According to GGA-PBEsol, Ca3BaP4As4 (space group Cm) has a maximum phonon frequency at Γ (simulation cell) of 383.7 cm-1 and an E_mix (ref. BaPAs and CaPAs, both P21/m) of 29.96 meV per atom.
According to GGA-PBEsol, Ti3Pt3Ge2Pb (space group I-4m2) (remark: doubtful) has a ⟨ε_∞⟩ of 20.91 and a zero-frequency electronic refractive index (directional average) of 4.573.
At the r²SCAN level, Hf2Ge (space group I4/mcm) shows a lattice constant a of 6.607 Å, a c-axis lattice parameter of 5.276 Å, a ρ of 12.39 g/cc, an average nearest-neighbor distance ⟨d_NN⟩ of 2.763 Å and a Hf–neighbour distance averaged over the 15 closest atoms of 3.204 Å. In the lab, Hf2Ge (I4/mcm) shows a = 6.595 Å (polycrystal, powder X-ray diffraction).
At the SevenNet-0 (machine-learned potential) level, NiCdC2O6 (space group R-3) ((0001) in-plane biaxial strain of +2%, no out-of-plane cell relaxation) shows an energy difference ΔE with respect to the unstrained lattice of 7.533 meV per atom and a mean in-plane stress (negative in compression) of 5.486 GPa.